Simulation summary

AuCu$_3$O$_2$ (P2) by GGA-PBEsol => shear sound speed (polycrystalline) 0.804 km/s, elastic-constant Debye temperature T$_D$ 114.5 K
Zr$_2$AuZn (Cmmm) by HSE06 => shear sound speed (polycrystalline) 2.317 km/s, elastic-constant Debye temperature T$_D$ 288.7 K
ordered In0.25Ga0.25Al0.5Sb (Cm, #8) by PET-OMAD-S (machine-learned potential) => shear sound speed (polycrystalline) 2.261 km/s, elastic-constant Debye temperature T$_D$ 240.7 K
magnesium titanate (Cmcm) by GGA-PBEsol => shear sound speed (polycrystalline) 4.115 km/s, elastic-constant Debye temperature T$_D$ 646.1 K; vs measured: MgTiO3 (R-3): Debye temperature 687 K (from elastic constants, from the density and sound velocities measured by Liebermann); MgTiO3 (ilmenite structure, R-3): transverse speed of sound 4.49 km/s (polycrystal)
Pd$_2$NiGa (P4/mmm) by HSE06 => shear sound speed (polycrystalline) 2.584 km/s, elastic-constant Debye temperature T$_D$ 359.1 K
MgCd$_2$STe$_2$ (C2) by r²SCAN (remark: doubtful) => shear sound speed (polycrystalline) 1.816 km/s, elastic-constant Debye temperature T$_D$ 200.4 K
strontium disilicide (Pnma) by GGA-PBEsol => shear sound speed (polycrystalline) 2.759 km/s, elastic-constant Debye temperature T$_D$ 313.4 K; vs measured: SrSi2 (P4332): Debye temperature 380 K (polycrystal, from elastic constants, quoted from Hashimoto et al.)
ZrTi$_5$AgIn (Pmm2) by SevenNet-l3i5 (machine-learned potential) => shear sound speed (polycrystalline) 1.850 km/s, elastic-constant Debye temperature T$_D$ 236.7 K